Computed values

At the WC level, AgRbF3 (No. 221) (uniaxial strain ε = -0.5% along [111]) shows a density of states within about 0.2 eV of the Fermi energy of 0.256 states/eV per atom.
According to PBE+D3, GaAgSSe (No. 187) has a density of states within about 0.2 eV of the Fermi energy of 0.392 states/eV per atom.
According to DFT (PBE), ZnHf2 (No. 139) has a density of states within about 0.2 eV of the Fermi energy of 0.718 states/eV per atom and a mean Fermi speed of 3.947 10⁵ m/s.
At the DFT (PBEsol) level, Pt3Cd3Ge2 (Pmm2) shows a density of states within about 0.2 eV of the Fermi energy of 0.348 states/eV per atom.
According to DFT (PBEsol), AuAl (Pm-3m) has a density of states within about 0.2 eV of the Fermi energy of 0.356 states/eV per atom, a mean Fermi speed of 10.54 10⁵ m/s and a relative total energy (Cmmm phase taken as zero) of 21.77 meV atom⁻¹.
At the r²SCAN+rVV10 level, ZrHfSi2 (Pmmm) (on the lattice of ZrTiSi2) shows a density of states within about 0.2 eV of the Fermi energy of 0.371 states/eV per atom and a mean Fermi speed of 5.819 10⁵ m/s.
At the SCAN level, ordered W0.25Mo0.75 (No. 10) shows a density of states within about 0.2 eV of the Fermi energy of 0.505 states/eV per atom and a mean Fermi speed of 7.869 10⁵ m/s.
At the DFT (PBEsol) level, Zr3CN2 (No. 71) shows a density of states within about 0.2 eV of the Fermi energy of 0.285 states/eV per atom.
At the SCAN level, Al4AuMn (No. 97) shows a density of states within about 0.2 eV of the Fermi energy of 0.361 states/eV per atom and a maximum site-projected spin moment of 2.641 Bohr magnetons.
At the DFT (PBE) level, PtCo3GeSi3 (R3) shows a density of states within about 0.2 eV of the Fermi energy of 0.459 states/eV per atom.
According to PBEsol+D3(BJ), hcp elemental cadmium (6 GPa) has a density of states within about 0.2 eV of the Fermi energy of 0.181 states/eV per atom and a mean Fermi speed of 14.93 10⁵ m/s.
At the rev-vdW-DF2 level, MoNbSe4 (No. 187) ((0001) biaxial strain, ε = -1.2%) (remark: doubtful: the differences between the cells may be largely numerical noise or rounding) shows a density of states within about 0.2 eV of the Fermi energy of 0.483 states/eV per atom.
At the DFT (PBE) level, Ti3C2F (No. 115) (under +3.38% shear between [100] and [001]) (remark: doubtful: this method may have relaxed the cell to another structure than the given one) shows a density of states within about 0.2 eV of the Fermi energy of 0.636 states/eV per atom, an elastic strain energy of -1.408 meV atom⁻¹ and a τ_shear of -3.037 GPa.
At the DFT (PBEsol) level, LiZn4PBi2 (No. 123) (3 GPa) (remark: doubtful) shows a density of states within about 0.2 eV of the Fermi energy of 0.137 states/eV per atom.
At the DFT (LDA) level, ordered W0.5Mo0.5N (No. 164) (uniaxial strain ε = +3% along [0001]) shows a density of states within about 0.2 eV of the Fermi energy of 0.490 states/eV per atom and a mean Fermi speed of 6.906 10⁵ m/s.
According to rev-vdW-DF2, TaSi2C3 (No. 44) ((001) biaxial strain, ε = +2%) has a density of states within about 0.2 eV of the Fermi energy of 0.229 states/eV per atom, an elastic strain energy of 9.577 meV atom⁻¹ and a ⟨σ∥⟩ (tension positive) of 6.349 GPa.
At the DFT (PBE) level, PdPtSi2 (No. 31) (-3% biaxial strain in (001), no Poisson relaxation) shows a density of states within about 0.2 eV of the Fermi energy of 0.238 states/eV per atom, an elastic strain energy of 33.30 meV atom⁻¹ and a ⟨σ∥⟩ (tension positive) of -12.59 GPa.
At the DFT (PBE) level, a two-dimensional structure of GeIn2Te4 (lattice fixed to that of GeBi2Te4) (remark: doubtful) shows a density of states within about 0.2 eV of the Fermi energy of 0.184 states/eV per atom.
At the DFT (r2SCAN) level, Ru2LaP2 (No. 139) shows a density of states within about 0.2 eV of the Fermi energy of 0.509 states/eV per atom.
According to DFT (PBEsol), MoSb2 (No. 58) (+1.6% biaxial strain in (001), no Poisson relaxation) has a density of states within about 0.2 eV of the Fermi energy of 0.919 states/eV per atom, an elastic strain energy of 9.011 meV atom⁻¹ and a ⟨σ∥⟩ (tension positive) of 4.020 GPa.
At the DFT (PBE) level, Ni2Pd2Co3 (No. 160) ((0001) biaxial strain, ε = +0.8%) shows a density of states within about 0.2 eV of the Fermi energy of 1.333 states/eV per atom, a spin polarisation in the vicinity of the Fermi level of -73.35 %, a maximum site-projected spin moment of 1.869 Bohr magnetons, an elastic strain energy of 1.909 meV atom⁻¹ and a ⟨σ∥⟩ (tension positive) of 2.938 GPa.
At the DFT (PBE) level, ordered Sn0.4Ge0.6 (No. 166) ((0001) biaxial strain, ε = +0.8%) shows a density of states within about 0.2 eV of the Fermi energy of 0.075 states/eV per atom, an elastic strain energy of 1.098 meV atom⁻¹ and a ⟨σ∥⟩ (tension positive) of 0.859 GPa.
At the DFT (PBE) level, SrSm (R-3m) shows a density of states within about 0.2 eV of the Fermi energy of 4.500 states/eV per atom, a mean Fermi speed of 0.873 10⁵ m/s, a spin polarisation in the vicinity of the Fermi level of 80.01 % and a maximum site-projected spin moment of 5.685 Bohr magnetons.
According to LAK, rock salt zirconium(III) nitride (No. 225) has a density of states within about 0.2 eV of the Fermi energy of 0.334 states/eV per atom, a mean Fermi speed of 10.25 10⁵ m/s, a shear modulus (VRH average) of 148.4 GPa, an isotropic Young's modulus in the Voigt–Reuss–Hill (VRH) scheme of 371.9 GPa, a C11 of 524.2 GPa and a C12 of 113.8 GPa. In the lab, it shows a shear modulus of 153 GPa (rock salt, average shear modulus), a Young's modulus of 495 GPa (fcc), a C11 of 471 GPa (295 K, neutron scattering) and a C12 of 88 GPa (295 K, neutron scattering).